First-principles data

Compound, Space group, System, measured, Theory, Remark, Calculated band gap [eV]
monoclinic AgCNS, -, -, "AgCNS (C2/c): band gap = 3.4 eV (powder, nanostructure, diffuse reflectance)", DFT (r2SCAN), -, 2.72
hexagonal manganese aluminum tin carbide Mn₄AlSnC₂(112̄0), No. 187, film thickness 4.4 Å, -, HISS, not the ground state, 0.00
tetragonal francium cadmium phosphide FrCdP(100), No. 129, film thickness 11.2 Å, -, HSEsol+SOC, -, 0.64
rhombohedral gold bismuth antimonide AuBi₂Sb(101̄0), No. 166, film thickness 5.0 Å, -, r2SCAN+D4+SOC, -, 0.00
Cs2Sb, Pnma, "(010) surface, 9.5 Å film", -, DFT (r2SCAN), doubtful: the gap is so narrow that the bands may be crossed or inverted, 0.04
Hf5Ti3Mo6, Pm, -, -, hybrid DFT (HSE06), -, 0.00
monoclinic hafnium zirconium selenide HfZr₄Se₁₀, No. 12, "sheet, 1L nanosheet", -, HSE06+D3, -, 1.19
tetragonal AgLi₂AsS₄, No. 121, -, -, GAM, -, 1.82
tetragonal dysprosium cobalt germanide DyCo₂Ge₂, No. 139, -, -, hybrid DFT (HSE06), -, 0.00
monoclinic AlCuSeTe(010), No. 9, film thickness 4.1 Å, -, HISS, -, 3.67
Mg2GeSi2O8, C2/m, "(001) surface, 15.2 Å film", -, hybrid DFT (HSE06), -, 4.24
cubic Ba-Ca-Zn-In compound BaCaZnIn(110), No. 216, film thickness 11.1 Å, -, hybrid DFT (HSE06), -, 0.00
SnTe3, P4/mmm, -, -, hybrid DFT (HSE06), -, 0.00
monoclinic Mg₅STeSe₃, No. 8, -, -, hybrid DFT (HSE06), -, 2.78
orthorhombic Co-Ni-Al compound Co₅NiAl₂, No. 38, -, -, PBEsol+DMFT, -, 0.00
monoclinic NaO₂Br(010), No. 14, film thickness 17.0 Å, -, hybrid DFT (HSE06), -, 3.69
Y6PSe3S2, C2/m, "(010) surface, 5.9 Å film", -, r2SCAN+rVV10, -, 0.00
SrRh2Bi2, P21/m, -, -, hybrid DFT (HSE06), -, 0.00
HfMo2Ga2, -, "(100) film, about 10 Å thick (on the ordered crystal's own axes), with Al for the outermost Ga", -, hybrid DFT (HSE06), -, 0.00
Ni-Cu compound NiCu₄, -, "(110) film, thickness ≈ 8 Å, indexed as {210} in the underlying cubic cell, Ir substituted for the outermost Cu", -, hybrid DFT (HSE06), -, 0.00
Ga4N3P, R3m, "(11-20) surface, 6.7 Å film", -, DFT (r2SCAN), -, 1.25
trigonal Pt-Cu compound PtCu₂(101̄0), No. 164, film thickness 4.6 Å, -, hybrid DFT (HSE06), -, 0.00
tetragonal calcium zirconium vanadium oxide CaZrV₂O₈(100), No. 119, film thickness 3.5 Å, -, hybrid DFT (HSE06), -, 4.43
SrGaSb, Pnma, "(110) surface, 8.3 Å film", -, vdW-DF2, -, 0.00
monoclinic Tl₅F₃Br₂(010), No. 12, film thickness 4.3 Å, -, hybrid DFT (HSE06), -, 4.26
rhombohedral indium gallium fluoride InGaF₆(112̄0), No. 148, film thickness 10.3 Å, -, GAM, -, 3.54
monoclinic calcium manganese chloride CaMnCl₄, No. 10, "sheet, 2L", -, hybrid DFT (HSE06), -, 5.08
orthorhombic scandium gallium nitride Sc₄GaN₅, No. 71, -, -, hybrid DFT (HSE06), -, 1.46
TiPtCuAl, F-43m, "(110) surface, 10.8 Å film", -, DFT (PBEsol), -, 0.00
tetragonal Ta-Pt-Zn compound TaPtZn₂(110), No. 99, film thickness 8.0 Å, -, HSE03+SOC, -, 0.00
monoclinic Mg₅SrTe₂Se₄, No. 5, -, -, hybrid DFT (HSE06), -, 2.14
monoclinic Sn₅SSe₄(100), No. 12, film thickness 12.1 Å, -, DFT (LDA), -, 0.73